Calculated properties

Formula; Symmetry; System; Theory; Remark; Result; experimental value
ScCd3; P6_3/mmc; -; r2SCAN+rVV10; -; mean density of states in a window of roughly ±0.4 eV centred on E_F 0.539 states/eV per atom; -
Nb (001) surface; Im-3m; film thickness 14.7 Å; r2SCAN+SOC; -; workfunction 3.54 eV; work function = 4.02 eV (bcc, single crystal, (001) face)
In7Te10; R32; Sb substituting for Te (site 2 of 5), 1/20 substitution; PBEsol; doubtful; substitution energy 0.75 eV; -
ZrPtS2Se2; Pm; 2D form, 1L; r2SCAN; doubtful: it includes the strain energy of another functional's geometry; E_form -0.97 eV atom⁻¹; -
CaMn2Pb2; I4/mmm; (100) surface, 9.0 Å film; PBE; not the ground state; E_surf 0.68 J/m²; -
rock-salt AlN; -; -; r2SCAN+rVV10; -; theoretical bandgap 5.56 eV; AlN (adamantine, P63mc): band gap = 6.2 eV (300 K)
AgAl; I4_1/amd; -; PET-OMat-S (machine-learned potential); -; atomic volume 16.9 A^3/atom; AgAl (R-3m): volume = 17.18 Å³/atom (diffraction)
ordered Mg0.6Zn0.4O (001) surface; Immm; film thickness 22.5 Å; MACE-MPA-0 (machine-learned potential); -; E_surf 1.89 J/m²; -
InGaPAs; P-4m2; Pb substituting for Ga, (001) biaxial strain ε_∥ = +1.5% (ordered-cell indexing), 1 of 8 sublattice sites; PBE; doubtful: it includes the strain energy of another functional's geometry; substitution energy 1.57 eV; -
Ta3CN2 (010) surface; Amm2; film thickness 4.5 Å; PBEsol; -; workfunction 4.67 eV; -
AlInO3; P63/mmc; Ti substituting for Al, 1 in 8; PBE; doubtful; "net magnetic moment of the simulation cell (spin only) 0.441 Bohr magnetons; maximum atom-resolved spin moment 0.374 Bohr magnetons"; -
Pd5InAs; P4/mmm; neutral In vacancy defect, 28-atom supercell, elemental reference states; PBE; -; E_f 3.14 eV; -
C54 TiGe2; Fddd; -; LDA; -; mean density of states in a window of roughly ±0.2 eV centred on E_F 0.347 states/eV per atom; -
InGa2Al2PAs4; Cm; -; PET-OMAD-S (machine-learned potential); -; "arithmetic mean of the Voigt and Reuss shear moduli 34.18 GPa; modulus of elasticity (Hill average) 87.25 GPa; highest phonon frequency at q = 0 for the cell used in the calculation 406.8 1/cm; mixing energy relative to In3Al2PAs4 and Ga3Al2PAs4 in the Cm structure 6.282 meV per atom"; -
Cu4BiAs3S4; Pm; -; PBE; doubtful: it includes the strain energy of another functional's geometry; E_form -0.13 eV atom⁻¹; -
Ti6CN5; C2/m; -; PBEsol; -; "mean density of states in a window of roughly ±0.4 eV centred on E_F 0.372 states/eV per atom; arithmetic mean of the Voigt and Reuss shear moduli 206.5 GPa; modulus of elasticity (Hill average) 502.2 GPa; ν_H 0.216"; -